Calculations on Fe3GaCd2 in P4/mmm, #123 with MACE-MPA-0 (machine-learned potential) (remark: without LO-TO splitting) yield a highest zone-center phonon frequency of 224 cm⁻¹.
With DFT-PBEsol, we obtain for Ti4AgAl5 in P4/mmm, #123 ([001] axis strained uniaxially by +1.6%) a density of states within about 0.2 eV of the Fermi level of 0.745 states/eV per atom, an energy relative to the unstrained cell of 1.096 meV/atom and a uniaxial stress, positive in tension of 1.320 GPa.
Calculations on Hf8Ru3Ni in P4/mmm, #123 with DFT-PBEsol yield a density of states within about 0.4 eV of the Fermi level of 0.951 states/eV per atom, a shear modulus (Hill average) of 72.78 GPa, a Young's modulus (Hill average) of 189.2 GPa, an elastic constant C11 of 286.4 GPa, an elastic constant C12 of 97.66 GPa and an elastic constant C13 of 109.8 GPa.
With DFT-HSE06, we obtain for L12 FePd3 a volume of 14.5 Å³ per atom.
With DD-RSH-CAM, we obtain for hexagonal WO3 in P6/mmm, #191 a calculated band gap of 1.96 eV. Measurements on WO3 (P6/mmm) find a band gap of 2.81 eV (nanostructure, UV-vis diffuse reflectance).
With DFT-r2SCAN, we obtain for Cs4Ca4AsPSb2 in Aem2, #39 a calculated band gap of 2.00 eV.
Calculations on MgIn2SiN4 in I-42m, #121 (biaxial ε_∥ = +1.6%, (001) plane) with MACE-MPA-0+D3(BJ) (machine-learned potential) yield a volume of 13.0 Å³ per atom.
With DFT (LDA), we obtain for Zr4PSe5 in C2/m (remark: doubtful: it includes the strain energy of another functional's geometry) a formation energy of -1.45 eV per atom.